Calculations on NiCo₂Fe₃ (space group Cmmm) with DFT-PBE yield a theoretical density of 8.279 g/cc, a mean NN distance of 2.457 Å, an a of 3.916 Å, a b lattice parameter of 11.75 Å, a unit-cell parameter c of 3.000 Å and a mean bond length between the Ni site and its 14 nearest neighbours of 2.628 Å.
With revTPSS, we obtain for ordered W₀.₅Mo₀.₅O₃ (space group P4/mmm) (remark: doubtful: the gap is so narrow that the bands may be inverted) an average electron effective mass of 0.21 mₑ.
With PET-OMat-S (machine-learned potential), we obtain for CdSn₄S₃Te₂ (space group R3m) (remark: without LO-TO splitting) a highest-frequency Γ mode without LO–TO splitting of 211 cm⁻¹.
Calculations on ordered K₀.₅Li₀.₅TaO₃ (space group R3) ((0001) plane strained biaxially by -0.75%) with DFT-PBEsol yield a static dielectric constant κ of 64.8.
With DFT-HSE06, we obtain for GeSe₂ (space group I4̄2d) (uniaxial strain ∥ [001]: +4.5%) a computed electronic band gap of 2.45 eV. When unstrained GeSe2 (amorphous) is measured, the optical gap is 2.2 eV (optical absorption).
With PBE+U, we obtain for AgMnGeO4 (space group P6222) a cell volume per atom of 13.4 Å³ per atom.
Calculations on 21R-SiC (space group R3m) with RPBE yield a hole conductivity effective mass (directional harmonic mean) of 0.642 mₑ. When SiC (α, P63mc) is measured, the hole mass is 1 m_e (weighted average).
Calculations on ordered SrHf₀.₅Ti₀.₅O₃ (space group Amm2) with WC (remark: doubtful) yield a hole conductivity effective mass (directional harmonic mean) of 1.320 mₑ.
Calculations on MnK₂F₄ (space group I4/mmm) (uniaxial strain ∥ [110]: -1.5%) with DFT-PBEsol yield a net magnetization of 0.00 μ_B/atom.
Calculations on CdCl₂ (space group Pnnm) with PET-MAD-S 1.6 (machine-learned potential) yield an E_f of -1.35 eV per atom. As measured, CdCl2 (R-3m) has a formation enthalpy of -1.344 eV/atom (298 K).
Calculations on Er3Ni13B2 (space group P6/mmm) with DFT-PBE yield an a of 4.910 Å and a unit-cell parameter c of 10.87 Å. Experiment gives it a = 4.938 Å (298 K).
Calculations on hexagonal BN (uniaxial strain ∥ [11̄00]: +3%) with rev-vdW-DF2 yield a computed minimum vertical band gap of 3.415 eV. Experimentally, BN (hexagonal (layered), P63/mmc) has a smallest direct gap of 6.42 eV (film, 300 K, photocurrent excitation spectroscopy).
With DFT-PBEsol, we obtain for LuLaMgO₄ (space group I4mm) (at p = 4.5 GPa) a cell volume per atom of 12.1 Å³ per atom.
Calculations on NbV₂IrO₈ (space group Cmmm) with DFT-PBEsol yield a cell volume per atom of 10.4 Å³ per atom.
Calculations on 1T-HfSe₂ with vdW-DF-cx yield a Hill shear modulus of 29.45 GPa, a Young's modulus E in the Hill approximation of 70.21 GPa, a stiffness matrix element C11 of 124.6 GPa, a stiffness matrix element C12 of 25.16 GPa and a stiffness matrix element C13 of 9.89 GPa.
Calculations on ordered Sn₀.₂₅Si₀.₇₅ (space group P4̄m2) (constrained to the GeSi₃ lattice) with PET-OMat-S (machine-learned potential) yield a Hill shear modulus of 39.59 GPa, a Young's modulus E in the Hill approximation of 106.4 GPa, a stiffness matrix element C11 of 174.0 GPa, a stiffness matrix element C12 of 73.27 GPa, a stiffness matrix element C13 of 94.88 GPa and a stiffness matrix element C33 of 145.8 GPa.